| formula | space group | system | expt. | functional | remark | result |
|---|---|---|---|---|---|---|
| Zn2SnSiO6 | R3 | +2.25% shear strain between [0001] and [1-100] | - | optB88-vdW | - | energy relative to the unstrained cell 1.397 meV/atom; shear stress 1.971 GPa |
| 21R-SiC | R3m, No. 160 | under uniaxial strain of +4.5% in the [0001] direction | - | non-SCC DFTB (tight binding) | - | energy relative to the unstrained cell 16.81 meV/atom; uniaxial stress, positive in tension 2.361 GPa |
| InS | I4/mcm, No. 140 | - | InS (Pnnm): volume = 23.29 Å³/atom (diffraction) | LDA | - | volume 23 Å³ per atom |
| Cs2RbI3 | I4/mmm, No. 139 | under uniaxial strain of -1.5% in the [001] direction | - | GGA-PBEsol | without LO-TO splitting | highest zone-center phonon 78 cm⁻¹ |